DFT-PBE predicts that InAl$_3$O$_6$ (#146) has a G$_{VRH}$ of 110.5 GPa, a Young's modulus (Voigt–Reuss–Hill average) of 280.7 GPa, a stiffness matrix element C11 of 391.0 GPa and a stiffness matrix element C12 of 153.6 GPa.

SevenNet-0+D3(BJ) (machine-learned potential) gives ScInAlN$_3$ (#156) a G$_{VRH}$ of 85.41 GPa, a Young's modulus (Voigt–Reuss–Hill average) of 222.6 GPa, a stiffness matrix element C11 of 305.3 GPa, a stiffness matrix element C12 of 141.7 GPa, a stiffness matrix element C13 of 107.2 GPa and a stiffness matrix element C33 of 376.5 GPa.

PET-OMat-S+D3(BJ) (machine-learned potential) predicts that Hf$_3$VO$_8$ (#8) has a G$_{VRH}$ of 51.07 GPa, a Young's modulus (Voigt–Reuss–Hill average) of 138.3 GPa, a highest Γ-point phonon frequency of the simulation cell of 857.6 cm⁻¹, a Voigt-Reuss-Hill Poisson ratio ν$_{VRH}$ of 0.354, a longitudinal wave speed c$_L$ in a polycrystal of 5.639 km/s and a shear sound speed (polycrystalline) of 2.679 km/s.

SevenNet-0 (machine-learned potential) gives CdZnO$_2$ (#115) a G$_{VRH}$ of 27.59 GPa, a Young's modulus (Voigt–Reuss–Hill average) of 76.52 GPa, a stiffness matrix element C11 of 162.0 GPa, a stiffness matrix element C12 of 68.41 GPa, a stiffness matrix element C13 of 104.0 GPa and a stiffness matrix element C33 of 138.1 GPa.

MACE-MPA-0 (machine-learned potential) predicts that Al2B2Sb3P (Fmm2) has a G$_{VRH}$ of 26.42 GPa, a Young's modulus (Voigt–Reuss–Hill average) of 71.17 GPa, a highest Γ-point phonon frequency of the simulation cell of 449.6 cm⁻¹, an excess enthalpy over a mechanical mixture of P$\bar{4}$m2 AlBSb$_2$ and P$\bar{4}$m2 AlBP$_2$ of 5.800 meV per atom, a Voigt-Reuss-Hill Poisson ratio ν$_{VRH}$ of 0.347 and a Vickers hardness (empirical model) of 3.989 GPa.

PET-OMat-S (machine-learned potential) predicts that Cd$_2$Zn$_3$S$_4$Se (#160) has a G$_{VRH}$ of 24.39 GPa, a Young's modulus (Voigt–Reuss–Hill average) of 64.20 GPa, a stiffness matrix element C11 of 89.72 GPa, a stiffness matrix element C12 of 43.76 GPa, a stiffness matrix element C13 of 36.59 GPa and a stiffness matrix element C33 of 112.0 GPa.

PET-OMat-S (machine-learned potential) gives Y$_2$ScAl$_2$InN$_6$ (#12) a G$_{VRH}$ of 102.3 GPa, a Young's modulus (Voigt–Reuss–Hill average) of 243.6 GPa, a highest Γ-point phonon frequency of the simulation cell of 641.0 cm⁻¹, an excess enthalpy over a mechanical mixture of C2/m Y$_2$Sc$_3$InN$_6$ and C2/m Y$_2$Al$_3$InN$_6$ of 46.30 meV per atom, a Voigt-Reuss-Hill Poisson ratio ν$_{VRH}$ of 0.191 and a longitudinal wave speed c$_L$ in a polycrystal of 6.995 km/s.

GFN1-xTB (tight binding) predicts that InGa$_2$AsP$_2$ (#9) has a G$_{VRH}$ of 32.38 GPa, a Young's modulus (Voigt–Reuss–Hill average) of 83.86 GPa, a highest Γ-point phonon frequency of the simulation cell of 347.2 cm⁻¹, an excess enthalpy over a mechanical mixture of Cc Ga$_3$AsP$_2$ and Cc In$_3$AsP$_2$ of -141.3 meV per atom, a Voigt-Reuss-Hill Poisson ratio ν$_{VRH}$ of 0.295 and a Vickers hardness (empirical model) of 4.890 GPa.

PET-OMat-S (machine-learned potential) gives FeCoNi2 (Pmmm) a G$_{VRH}$ of 85.42 GPa and a Young's modulus (Voigt–Reuss–Hill average) of 222.6 GPa.

DFT-PBEsol predicts that Sc$_2$InN$_3$ (#71) has a G$_{VRH}$ of 127.7 GPa, a Young's modulus (Voigt–Reuss–Hill average) of 315.9 GPa, a Voigt-Reuss-Hill Poisson ratio ν$_{VRH}$ of 0.237, a longitudinal wave speed c$_L$ in a polycrystal of 7.940 km/s, a shear sound speed (polycrystalline) of 4.663 km/s and a θ$_D$ from elastic constants of 679.3 K.

DFT-r2SCAN gives ZrOTe (#198) a G$_{VRH}$ of 43.44 GPa, a Young's modulus (Voigt–Reuss–Hill average) of 116.0 GPa, a stiffness matrix element C11 of 160.5 GPa, a stiffness matrix element C12 of 95.84 GPa, a stiffness matrix element C44 of 52.96 GPa and a Voigt-Reuss-Hill Poisson ratio ν$_{VRH}$ of 0.335.

PET-OMAD-S (machine-learned potential) gives HfZr2TiN4 (P2/m) a G$_{VRH}$ of 137.0 GPa, a Young's modulus (Voigt–Reuss–Hill average) of 346.9 GPa and a Voigt-Reuss-Hill Poisson ratio ν$_{VRH}$ of 0.266.

PET-OMat-S (machine-learned potential) predicts that ScNi6C2TeS (Pm) has a G$_{VRH}$ of 22.91 GPa, a Young's modulus (Voigt–Reuss–Hill average) of 61.62 GPa and a highest Γ-point phonon frequency of the simulation cell of 724.4 cm⁻¹.

PET-OMat-S+D3(BJ) (machine-learned potential) predicts that Sn2PtS4Se2 (P3m1) has a G$_{VRH}$ of 25.59 GPa, a Young's modulus (Voigt–Reuss–Hill average) of 64.58 GPa, a stiffness matrix element C11 of 136.6 GPa, a stiffness matrix element C12 of 44.36 GPa, a stiffness matrix element C13 of 23.14 GPa and a stiffness matrix element C33 of 38.33 GPa.

PBE+D3(BJ) predicts that zinc-blende AlAs has a G$_{VRH}$ of 40.32 GPa, a Young's modulus (Voigt–Reuss–Hill average) of 102.0 GPa, a stiffness matrix element C11 of 108.3 GPa, a stiffness matrix element C12 of 54.48 GPa, a stiffness matrix element C44 of 52.85 GPa and a Voigt-Reuss-Hill Poisson ratio ν$_{VRH}$ of 0.265. Measurements on AlAs (F-43m) find a shear modulus of 44 GPa, a Young's modulus of 116 GPa, a C11 of 120.2 GPa, a C12 of 57.2 GPa (zinc blende, 300 K), a C44 of 57.2 GPa (zinc blende, 300 K) and a Poisson's ratio of 0.27.

DFT-PBEsol predicts that cubic InAs (#216) (remark: doubtful: the k-mesh, or the interpolation on it, may be too coarse) has a G$_{VRH}$ of 18.68 GPa, a Young's modulus (Voigt–Reuss–Hill average) of 50.43 GPa, a stiffness matrix element C11 of 73.84 GPa, a stiffness matrix element C12 of 46.84 GPa, a stiffness matrix element C44 of 23.23 GPa and a Voigt-Reuss-Hill Poisson ratio ν$_{VRH}$ of 0.349. Experiment gives InAs (F-43m) a shear modulus of 28 GPa, a Young's modulus of 74 GPa, a C11 of 84.4 GPa (cubic), a C12 of 45.3 GPa, a C44 of 39.6 GPa (cubic ZnS structure) and a Poisson's ratio of 0.282 (isotropic average of measured elastic constants).

DFT-r2SCAN gives PdPtS$_2$ (#98) a G$_{VRH}$ of 28.30 GPa, a Young's modulus (Voigt–Reuss–Hill average) of 79.02 GPa, an excess enthalpy over a mechanical mixture of P42/mmc PtS and P42/mmc PdS of -1.628 meV per atom and a Voigt-Reuss-Hill Poisson ratio ν$_{VRH}$ of 0.396.

MACE-MPA-0+D3(BJ) (machine-learned potential) gives Sc$_2$AlGaO$_6$ (#146) a G$_{VRH}$ of 90.80 GPa, a Young's modulus (Voigt–Reuss–Hill average) of 233.7 GPa, a highest Γ-point phonon frequency of the simulation cell of 676.8 cm⁻¹, an excess enthalpy over a mechanical mixture of R3c ScAlO$_3$ and R3c ScGaO$_3$ of 4.888 meV per atom, a Voigt-Reuss-Hill Poisson ratio ν$_{VRH}$ of 0.287 and a longitudinal wave speed c$_L$ in a polycrystal of 8.157 km/s.

PET-MAD-S 1.6 (machine-learned potential) predicts that Li$_4$Mg$_3$Cd (#166) has a G$_{VRH}$ of 14.03 GPa, a Young's modulus (Voigt–Reuss–Hill average) of 36.25 GPa, a stiffness matrix element C11 of 60.04 GPa, a stiffness matrix element C12 of 17.10 GPa, a stiffness matrix element C13 of 9.60 GPa and a stiffness matrix element C33 of 68.39 GPa.

PET-MAD-S 1.6+D3(BJ) (machine-learned potential) predicts that BiSbTe$_3$ (#8) has a G$_{VRH}$ of 15.64 GPa and a Young's modulus (Voigt–Reuss–Hill average) of 39.55 GPa.

DFT-PBEsol gives SnGe$_2$SiO$_8$ (#2) a G$_{VRH}$ of 130.9 GPa and a Young's modulus (Voigt–Reuss–Hill average) of 330.8 GPa.

PET-OMat-S (machine-learned potential) gives YHo$_3$N$_4$ (#221) a G$_{VRH}$ of 123.9 GPa, a Young's modulus (Voigt–Reuss–Hill average) of 294.4 GPa, a highest Γ-point phonon frequency of the simulation cell of 429.9 cm⁻¹, an excess enthalpy over a mechanical mixture of Fm$\bar{3}$m HoN and Fm$\bar{3}$m YN of 0.378 meV per atom, a Voigt-Reuss-Hill Poisson ratio ν$_{VRH}$ of 0.188 and a longitudinal wave speed c$_L$ in a polycrystal of 5.945 km/s.

MACE-MPA-0 (machine-learned potential) predicts that CrFeRh$_2$ (#47) has a G$_{VRH}$ of 96.38 GPa, a Young's modulus (Voigt–Reuss–Hill average) of 245.5 GPa, a Voigt-Reuss-Hill Poisson ratio ν$_{VRH}$ of 0.274, a longitudinal wave speed c$_L$ in a polycrystal of 5.605 km/s, a shear sound speed (polycrystalline) of 3.129 km/s and a θ$_D$ from elastic constants of 438.6 K.

PET-OMat-S (machine-learned potential) predicts that Si$_4$SnGe$_3$ (#215) has a G$_{VRH}$ of 45.85 GPa, a Young's modulus (Voigt–Reuss–Hill average) of 111.8 GPa, an excess enthalpy over a mechanical mixture of F$\bar{4}$3m SiSn and F$\bar{4}$3m SiGe of 26.44 meV per atom, a Voigt-Reuss-Hill Poisson ratio ν$_{VRH}$ of 0.219, a Vickers hardness (empirical model) of 6.924 GPa and a longitudinal wave speed c$_L$ in a polycrystal of 5.655 km/s.